First-principles data

| Formula | Space group | System | Functional | Remark | Result | observed |
|---|---|---|---|---|---|---|
| orthorhombic Pd₅PtGe₃ | Amm2 | +3% (001) biaxial strain | PBEsol | - | length of lattice vector a 3.590 Å; unit-cell parameter b 11.86 Å; lattice parameter c 6.403 Å; volumetric mass density 11.52 g cm⁻³; average nearest-neighbor distance 2.498 Å; shortest Ge–neighbor distance in the first coordination shell 2.429 Å | - |
| rhombohedral ordered InTe₀.₅Se₀.₅ | R3m | - | LDA | doubtful | C44 15.10 GPa; ν_VRH 0.279 | - |
| orthorhombic ordered Ba₀.₅Ca₀.₅ZrO₃ | Pmm2 | - | PBE | doubtful: it includes the strain energy of another functional's geometry | ΔHf -3.2 eV per atom | - |
| K3Cl2I | P-6m2 | - | MACE-MPA-0 (machine-learned potential) | - | ΔHf -1.9 eV per atom | - |
| orthorhombic ZnMoS | Pnma | same cell size and shape as ZnBiS | HSEsol | - | calculated VBM–CBM gap 0.5 eV | - |
| rhombohedral lithium selenogallate | R3m | Pm-ordered, unlike-pair fraction 50% | revPBE+D3(BJ) | - | calculated VBM–CBM gap 0.1 eV | LiGaSe2 (Pna21): band gap 3.66 eV (at 80 K, from the optical absorption edge, on a single crystal) |
| orthorhombic VNbO₄ | Cmmm | -1.5% strain applied along the [100] axis | PBEsol | - | longest O–X distance (X = first-shell neighbor) 2.007 Å; mean transverse normal strain 0.325 % | - |
| hexagonal Ta₅N₆ | P6₃/mcm | +1% strain applied along the [112̄0] axis | rev-vdW-DF2 | doubtful | density of states N(E) averaged over approximately EF ± 0.4 eV 0.281 states/eV per atom | - |
| TaNb2N3 | P2/m | - | PBE | - | density of states N(E) averaged over approximately EF ± 0.4 eV 0.439 states/eV per atom | - |
| rhombohedral Ru₃Co₂Ga₅ | R3̄m | +1.5% (0001) biaxial strain | LDA | - | calculated VBM–CBM gap 0.0 eV | - |
| orthorhombic ordered Sn₀.₂₅Ge₀.₂₅Si₀.₅O₂ | Imm2 | +2% (010) biaxial strain, out-of-plane dimension fixed | HSE06 | - | calculated VBM–CBM gap 3.9 eV | - |
| Pb2HfTiO6 | I4mm | at 5 GPa | rev-vdW-DF2 | - | mean atomic volume 13 A^3/atom | - |
| trigonal ordered In₀.₅Al₀.₅Sb | P3m1 | +2.4% (0001) biaxial strain | PBE | - | length of lattice vector a 4.640 Å; lattice parameter c 7.389 Å; volumetric mass density 4.644 g cm⁻³; average nearest-neighbor distance 2.769 Å; shortest Al–neighbor distance in the first coordination shell 2.710 Å; longest Al–X distance (X = first-shell neighbor) 2.795 Å | - |
| rhombohedral ordered ZnS₀.₆Se₀.₄ | R3m | - | PBE | - | mh* (harmonic average over directions) 0.332 mₑ | - |
| orthorhombic TiIrO₄ | Cmmm | - | PBE | - | density of states N(E) averaged over approximately EF ± 0.2 eV 0.376 states/eV per atom | - |
| t-tellurium | - | +2% (0001) biaxial strain | CHGNet 0.3.0 (machine-learned potential) | doubtful: it relaxed to a cell whose proportions differ from the given one's by over 8% | mean atomic volume 39 A^3/atom | unstrained Te (P3121): volume 33.94 Å³/atom (diffraction) |